Computed values

According to HSE06 hybrid DFT, wolframite-type nickel molybdate (ε_[010] = +1.6%, uniaxial) has a magnetization M of 0.33 μB per atom. According to SG4, La2AsBr2 (P-3m1) (remark: doubtful: it includes the strain energy of another functional's geometry) has an E_f of -1.83 eV per atom. According to r2SCAN meta-GGA, rhombohedral Fe6 In1 Si1 (No. 166) has a volume per atom of 12.6 Å³/atom. When C5H3I2N (Fmm2) at ambient pressure is measured, the volume is 16.30 Å³/atom (148 K, diffraction). At the DFT-LDA level, orthorhombic C5H3I2N (No. 42) (pressure: 2 GPa) shows a volume per atom of 13.4 Å³/atom. According to PBE0, hexagonal antimony pentachloride (SbCl5) (No. 194) has a calculated minimum direct band gap of 3.907 eV. At the MACE-MPA-0 (machine-learned potential) level, monoclinic Cr2 Ta1 Ti4 W2 (No. 12) shows a bulk modulus B of 164 GPa. According to GGA-PBEsol, cubic double perovskite barium zinc tungstate has a ν_VRH of 0.309, an isotropic aggregate V_P of 5.393 km/s, a S-wave velocity of the polycrystalline material of 2.833 km/s and a Debye temperature derived from elastic moduli of 398.8 K. At the GGA-PBEsol level, monoclinic Fe3 Ni4 Pt1 (No. 12) (ε_biax = -4.5% in the (010) plane, all other strains zero) shows an electronic density of states near the Fermi level (within about 0.2 eV) of 0.847 states/eV per atom, a spin polarisation near the Fermi level of -38.02 %, a maximum local spin moment of 2.588 Bohr magnetons, a strain energy of 80.05 meV atom⁻¹ and a mean in-plane stress σ_∥ (positive = tensile) of -27.94 GPa. At the SevenNet-l3i5 (machine-learned potential) level, tetragonal Hf5 Mo1 Ni4 (No. 123) shows a G_H of 35.73 GPa, an isotropic Young's modulus in the Voigt–Reuss–Hill (VRH) scheme of 99.57 GPa, an elastic stiffness c11 of 209.9 GPa, an elastic stiffness c12 of 124.2 GPa, an elastic stiffness c13 of 131.2 GPa and an elastic stiffness c33 of 207.4 GPa. Experiment gives unstrained NbSe2 (trigonal prismatic polymorph) a band gap of 0 eV (a metal, no gap). According to v2-sregTM, hexagonal niobium diselenide (NbSe2) (No. 194) (ε_biax = -3% in the (0001) plane, all other strains zero) has a calculated electronic band gap of 0.00 eV. At the PET-OMat-S (machine-learned potential) level, trigonal Hg2 S1 Sn1 Te2 (No. 164) shows a G_H of 9.13 GPa, an isotropic Young's modulus in the Voigt–Reuss–Hill (VRH) scheme of 25.68 GPa, an elastic stiffness c11 of 62.38 GPa, an elastic stiffness c12 of 39.50 GPa, an elastic stiffness c13 of 38.68 GPa and an elastic stiffness c33 of 56.86 GPa. According to r2SCAN+SOC, orthorhombic Nb1 Pb4 Rh6 Ti1 (No. 65) has an electronic density of states near the Fermi level (within about 0.4 eV) of 0.717 states/eV per atom.